Ba4Bi3 (I-43d): theory against experiment

Lattice constant a: calculated: DFT (LDA) 10.4 Å; DFT-PBEsol 10.53 Å; DFT-r2SCAN 10.67 Å | measured: 10.55 Å (single crystal, single-crystal X-ray diffraction)
Volume: calculated: CHGNet 0.3.0 (machine-learned potential) 45.11 Å³/atom; r2SCAN+rVV10 42.45 Å³/atom; PET-OMAD-S (machine-learned potential) 41.44 Å³/atom; MACE-MPA-0 (machine-learned potential) 45.97 Å³/atom; DFT-PBE 43.81 Å³/atom; SevenNet-0 (machine-learned potential) 44.53 Å³/atom; vdW-DF-C09 41.11 Å³/atom; DFT-PBEsol 41.15 Å³/atom; DFT (LDA) 40.22 Å³/atom; DFT-r2SCAN 43.37 Å³/atom | measured: 41.94 Å³/atom (diffraction)